{"compound": "orthorhombic Mg2CdZn2Se5", "space_group": "Imm2", "method": "vdW-DF-C09", "electron effective mass m* [m_e]": 0.13}
{"compound": "Bi4AsO4I", "space_group": "C2/m", "system": "+0.75% uniaxial strain along [100]", "method": "DFT (PBEsol)", "maximum distance from O to its first-shell neighbors [Å]": 2.397, "average lateral strain [%]": -0.167}
{"compound": "Sr2ZrTiO6", "space_group": "I4/m", "method": "AM05+U", "energy per atom referenced to the Amm2 structure [meV/atom]": -35.26}
{"compound": "alpha-iron", "method": "DFT (PBE)", "near-Fermi-level density of states (DOS, window half-width ≈ 0.2 eV) [states/eV per atom]": 0.956, "mean magnitude of the group velocity on the Fermi surface [10⁵ m/s]": 3.899, "spin polarisation near the Fermi level [%]": 44.99, "largest local magnetic moment (spin contribution) [μB]": 2.278, "ħω_p (directional average) [eV]": 6.582, "ρ0λ averaged over transport directions [10⁻¹⁶ Ω m²]": 5.585, "observed": "ordered moment 2.18 μB (for Fe, spin moment, 3d plus 4s, neutron diffraction), plasma energy 4.1 eV"}
{"compound": "moncheite (platinum ditelluride)", "method": "DFT-LDA", "total DOS at the Fermi energy [states/eV per atom]": 0.458, "mean magnitude of the group velocity on the Fermi surface [10⁵ m/s]": 5.650}
{"compound": "triclinic Li3GaAs2Mo2O14", "space_group": "P-1", "method": "DFT (PBE)", "mean atomic volume [Å³ per atom]": 11.8}
{"compound": "orthorhombic KLaSn2O6", "space_group": "Amm2", "system": "-1% biaxial strain in the (010) plane", "method": "DFT (PBE)", "maximum distance from K to its first-shell neighbors [Å]": 3.094, "ε⊥ (normal to the (010) plane) [%]": 0.713}
{"compound": "BaPd2As2", "space_group": "I4/mmm", "system": "started as C2/m", "method": "DFT (PBEsol)", "mean atomic volume [Å³ per atom]": 20.4}
{"compound": "monoclinic Sn2GeSiO8", "space_group": "C2", "system": "+3% uniaxial strain along [100]", "method": "MACE-MPA-0 (machine-learned potential)", "mean atomic volume [Å³ per atom]": 18.5}
{"compound": "hexagonal PbGe2C", "space_group": "P-6m2", "method": "PET-OMAD-S (machine-learned potential)", "B0 [GPa]": 68}
{"compound": "orthorhombic TaNbO5", "space_group": "Pmn2_1", "system": "+1.5% biaxial strain in the (001) plane", "method": "DFT (PBEsol)", "lattice parameter a [Å]": 3.891, "b lattice parameter [Å]": 3.959, "lattice parameter c [Å]": 12.79, "volumetric mass density [g cm⁻³]": 5.961, "mean distance to the closest neighbouring atom [Å]": 1.880, "shortest bond length from O to its first coordination sphere [Å]": 1.788}
{"compound": "inverse perovskite Sc3InN", "system": "-1% biaxial strain in the (001) plane", "method": "DFT (PBEsol)", "mean atomic volume [Å³ per atom]": 17.0, "observed": "unstrained Sc3InN (Pm-3m): volume 17.60 Å³/atom (diffraction)"}
{"compound": "cubic LiSrZrNbO6", "space_group": "F-43m", "method": "SevenNet-l3i5 (machine-learned potential)", "mean atomic volume [Å³ per atom]": 13.8}
{"compound": "YAl2Si2", "space_group": "P-3m1", "method": "vdW-DF-C09", "near-Fermi-level density of states (DOS, window half-width ≈ 0.2 eV) [states/eV per atom]": 0.329}
{"compound": "tetragonal Cs2CdPbBr6", "space_group": "P4/mmm", "system": "+1.5% biaxial strain in the (100) plane", "method": "DFT-LDA", "strain energy [meV/atom]": 3.546, "half-trace of the in-plane stress tensor (compression negative) [GPa]": 1.025}
{"compound": "rhombohedral InAlPCl", "space_group": "R3m", "method": "PBE+D3(BJ)", "minimum optical phonon frequency ω_min at the Γ point (imaginary modes negative) [cm⁻¹]": -35.40}
{"compound": "MnP-type nickel monosilicide", "space_group": "Pnma", "system": "+2.4% uniaxial strain along [001], other dimensions held", "method": "DFT-LDA", "near-Fermi-level density of states (DOS, window half-width ≈ 0.2 eV) [states/eV per atom]": 0.275, "strain energy [meV/atom]": 4.984, "uniaxial tensile stress (negative in compression) [GPa]": 5.720}
{"compound": "monoclinic lithium cuprate (Li2CuO2)", "space_group": "C2/c", "method": "revPBE", "remark": "doubtful: it includes the strain energy of another functional's geometry", "energy relative to the ordered Immm structure [meV/atom]": 140.3}
{"compound": "orthorhombic Co4Ni3Cu", "space_group": "Pmmm", "system": "+3% uniaxial strain along [010]", "method": "DFT-LDA", "mean atomic volume [Å³ per atom]": 10.3}
{"compound": "trigonal ScCu2InO4", "space_group": "P-3m1", "system": "+2% biaxial strain in the (0001) plane", "method": "MACE-MPA-0 (machine-learned potential)", "strain energy [meV/atom]": 6.434, "half-trace of the in-plane stress tensor (compression negative) [GPa]": 3.605}
{"compound": "tetragonal Li2SrSnS4", "space_group": "I-42m", "system": "at 3 GPa", "method": "DFT (PBEsol)", "mean atomic volume [Å³ per atom]": 20.3, "observed": "Li2SrSnS4 (I-42m) at ambient pressure: volume 21.94 Å³/atom (296 K, diffraction)"}
{"compound": "orthorhombic BaSrHfTiO6", "space_group": "Pmmm", "system": "+1% biaxial strain in the (001) plane", "method": "DFT (PBE)", "mean atomic volume [Å³ per atom]": 13.8}
{"compound": "cubic BaTiO3", "space_group": "Pm-3m", "method": "DFT (PBE)", "electron effective mass m* [m_e]": 0.61, "observed": "BaTiO3 (P4mm): electron mass 6.5 m_e (n-type)"}
{"compound": "Zn2FeBiO6", "space_group": "Cmc21", "method": "PBE+U", "formation enthalpy [eV per atom]": -1.46}